Computed values

TaMo3Se7Te in Cm, neutral Mo vacancy defect (VMo) (next to 6 Se), 24-atom supercell, referenced to the pure elements; SevenNet-0 (machine-learned potential) (remark: doubtful: it includes the strain energy of another functional's geometry); formation energy 3.0 eV
SnBiSe in P3m1, two-dimensional crystal, 2-layer-thick film; r2SCAN+rVV10; energy of cleavage 0.9 J/m^2
Ti2IrPtCu2Al2 in P-4m2, neutral Cu vacancy defect (VCu) (site 1 of 2), supercell size: 32 atoms; SOGGA11; density of states N(E) averaged over approximately EF ± 0.4 eV 0.575 states/eV per atom
In2Al2AsSb3 in Pm; r2SCAN meta-GGA; calculated HOMO-LUMO gap 0.194 eV
Ti7Al6 in R-3m, neutral Al vacancy defect (VAl), supercell of 52 atoms, under titanium-rich conditions; r2SCAN meta-GGA; formation energy 1.3 eV
V5Mo2, thin (100)-oriented layer, slab thickness ca. 9 Å, Miller indices {332} referred to the underlying cubic lattice; MS-PBEl; density of states N(E) averaged over approximately EF ± 0.2 eV 1.033 states/eV per atom
Ga5As4Sb in I-4; r2SCAN meta-GGA; formation energy from the elements -0.4 eV/atom
Rb2GeClBr3 in Immm, neutral Br vacancy defect (VBr) (6-fold site), 35-atom supercell, referenced to the pure elements; r2SCAN meta-GGA (remark: doubtful: it includes the strain energy of another functional's geometry); formation energy 2.9 eV
IrNiCu4Ag in Cm; vdW-DF-C09 (remark: doubtful: it includes the strain energy of another functional's geometry); mixing enthalpy with respect to Cm IrNiCu5 and Cm IrNiAg5 51.11 meV atom⁻¹
Ta3Mo2Fe in P4/mmm, (101) surface, 9.0 Å film; HISS; total magnetic moment per atom 0.3 μB per atom
rhombohedral BiFeO3 in R3c; DFT (PBEsol); largest single-site spin moment (m_max) 3.389 μ_B [experimental value: ordered moment = 4.11 μB (rhombohedrally distorted perovskite, single crystal, for Fe)]
(311) Ag surface, 9.8 Å slab; HSE06 hybrid DFT; density of states N(E) averaged over approximately EF ± 0.2 eV 0.235 states/eV per atom
FeRu2Ni2Cu in C2; r2SCAN meta-GGA (remark: not the ground state); total magnetic moment per atom 1.0 μB per atom
NbMoN2 in Pmma, neutral native N interstitial (N_{i}), 32-atom supercell, referenced to the pure elements; r2SCAN meta-GGA; formation energy 2.6 eV
ScNb2O6 in P21/c; MS-PBEl; density of states N(E) averaged over approximately EF ± 0.4 eV 0.383 states/eV per atom
(001) ZnO surface in Pnma, 13.0 Å slab; DFT-LDA; electron affinity χ 4.8 eV [experimental value: ZnO (wurtzite, P63mc): electron affinity = 4.35 eV]
(100) Sc2MoGa5 surface in I4mm, 15.3 Å slab; HSE03; calculated band gap 0.0 eV
(110) RbKNaSb surface in F-43m, 14.4 Å slab; PET-OMat-S (machine-learned potential); surface energy σ 0.2 J/m^2
marcasite-type RuN2; optB86b-vdW; density of states N(E) averaged over approximately EF ± 0.4 eV 0.530 states/eV per atom
wolframite-type MgMoO4, In substitutional on Mo (InMo), 1 out of 4; MN15; calculated largest energy gap near the Fermi level 4.269 eV; calculated HOMO-LUMO gap 4.269 eV; net spin magnetic moment per cell 3 μ_B; largest single-site spin moment (m_max) 0.728 μ_B [experimental value: MgMoO4 (C2/m): optical gap = 4.97 eV (the energy at which the edge's Urbach tails converge, from 100 to 500 K, by optical absorption, on a single crystal)]
Mn3CoSi4 in R3; r2SCAN meta-GGA; density of states N(E) averaged over approximately EF ± 0.4 eV 0.482 states/eV per atom; degree of spin polarisation around EF -48.80 %; largest single-site spin moment (m_max) 2.171 μ_B
Ti2NbC in C2/m; HSE06 hybrid DFT; density of states N(E) averaged over approximately EF ± 0.2 eV 0.663 states/eV per atom; mean magnitude of the group velocity on the Fermi surface 3.663 10⁵ m/s
MnS2 in Pm, neutral interstitial Cu (Cu_{i}), supercell size: 24 atoms; r2SCAN+rVV10; density of states N(E) averaged over approximately EF ± 0.4 eV 0.346 states/eV per atom; degree of spin polarisation around EF 12.70 %; net spin magnetic moment per cell 0.603 μ_B; largest single-site spin moment (m_max) 3.360 μ_B
La2Ni2GeSi in P-6m2; DFT (PBEsol); density of states N(E) averaged over approximately EF ± 0.4 eV 0.917 states/eV per atom